crystal	symmetry	case	functional	result	observed
HfZrCuSi4	Cmcm	(111) surface	r2SCAN	surface energy σ 1.91 J m-2	-
epsilon-Ag3Sn	Pmmn	-	PBEsol	modulus of rigidity 30 GPa; Young's modulus 82 GPa	Young's modulus = 78.9 GPa (nanoindentation)
Gd8Al7SbO24	P-1	-	r2SCAN	formation energy from the elements -3.35 eV/atom	-
SrZn2O3	Cmc21	-	r2SCAN+rVV10	ρ_calc 5.26 g/cm³; formation energy with respect to competing phases 34 meV/atom; atomization energy per atom 4.42 eV/atom	-
Gd7BiNi8O16	C2/m	-	HSE06	ρ_calc 6.51 g/cm³; formation energy with respect to competing phases 186 meV/atom	-
Y4Ga2O(001) slab	I4/mmm	-	r2SCAN+rVV10	WF 3.09 eV	-
Mg3MoO6	R-3	-	r2SCAN+rVV10	interband spacing to the next-higher band at the electron band edge 0.08 eV; smallest separation ΔE_min to the next band for near-edge hole states 0.12 eV; hole effective mass in the lightest direction 5.34 m0; hole effective mass in the heaviest direction 7.33 m0; splitting between the spin-up and spin-down valence band maxima 0.00 eV; splitting between the top two valence bands at the VBM 0.32 eV	-
ε-TaN	P-62m	-	r2SCAN+rVV10	theoretical bandgap 0.00 eV	band gap = 0 eV (ε, hexagonal, a metal, no gap)
Hg2Ir2O7(331) slab	Fd-3m	-	r2SCAN+rVV10	surface energy σ 1.53 J m-2	-
dreyerite (BiVO4)	-	-	r2SCANh, of the electrons alone, at long wavelengths	refr. index 2.253; birefringence 0.298	BiVO4 (phase not stated): refractive index = 2.45 (single crystal, at 670 nm, mean refractive index)
SmOI	P4/nmm	-	HSE06+D3	ρ_calc 6.94 g/cm³; formation energy with respect to competing phases -192 meV/atom	-
HoPd5Si(112) slab	P4/mmm	-	r2SCAN	WF 4.44 eV	-
Al32Ge16Te15Se	P-4	-	HSEsol	net magnetization 0.00 μ_B/atom	-
Ca16Ge16PN31	C2	-	r2SCANh	net magnetization 0.00 μ_B/atom	-
ZnAl2S4	I-4	-	r2SCAN	formation energy from the elements -1.21 eV/atom	-
TiHCl	R-3m	-	r2SCAN	ρ_calc 3.21 g/cm³; formation energy with respect to competing phases 49 meV/atom; atomization energy per atom 3.90 eV/atom	-
ordered Mg0.75Cd0.25S	P-43m	P incorporated on the S sublattice	the study of a defect (r2SCAN, against HSE06's band edges)	E_form (mid-gap Fermi level, growth conditions favoring the defect) 1.95 eV	-
Li16Ta15PO48	Cm	-	r2SCANh	volume 10.2 Å3/atom	-
Ag2CdSnTe4	I-4	-	HSE06	theoretical lowest direct bandgap 0.77 eV	-
10H-SiC	P3m1	Ni interstitial	the study of a defect (r2SCAN, against HSE06's band edges)	E_form (mid-gap Fermi level, growth conditions favoring the defect) 4.24 eV; interstitial formation energy at mid-gap (elemental reference) 3.75 eV	-
Tl2MgCl8	C2/m	-	HSE06	theoretical lowest direct bandgap 3.06 eV; theoretical E_g^SOC 2.99 eV	-
CdZn2Te3(101) slab	Cc	-	r2SCAN+rVV10	surface energy σ 0.41 J m-2	-
TaCo2B2	C2/m	-	r2SCAN	B_0 233 GPa	-
Zr2TiC2(101) slab	C2/m	-	r2SCAN	surface energy σ 1.95 J m-2	-
Th2Mn12P7	P-6	-	r2SCAN	maximum magnetic moment on an individual atom 3.77 μB; net magnetization 0.00 T; absolute spin polarisation at the Fermi level 0.00 %; energy change from FM to the most stable non-FM ordering -123 meV per magnetic atom	-
Ba3Ru2O9(01-18) slab	R-3m	-	r2SCAN	surface energy σ 0.50 J m-2	-
PdPb2	I4/mcm	(110) surface	RPBE	RPBE-calculated carbon adsorption energy ΔE_C* 3.992 eV; E_ads of CH3 (RPBE) 1.39 eV; RPBE ΔΔE_ads (C − CH3) 2.60 eV	-
NdPd2Si(110) slab	Pnma	-	r2SCAN	WF 3.64 eV	-
Ba2CdB6O12	R-3	-	a calculation of Ce³⁺'s light (PBEsol ΔSCF and a learned potential's force constants)	bandwidth of each component of the Ce³⁺ emission doublet at 300 K 217 meV	-
rock-salt LaSb	Fm-3m	-	r2SCAN	volume 35.3 Å3/atom	volume = 34.17 Å³/atom (diffraction)
Fe3Co	P4/mmm	isolated Cu solute atom	r2SCAN	enthalpy of dissolution per Cu atom 0.65 eV; Cu dissolution enthalpy under solute-saturated conditions 0.65 eV; lattice volume change per dissolved copper atom 1.3 Å³; solution enthalpy difference (at saturation minus from the element) 0.00 eV	-
CaMn2Sb2	P-3m1	-	r2SCAN+rVV10	modulus of rigidity 28 GPa; Young's modulus 70 GPa	-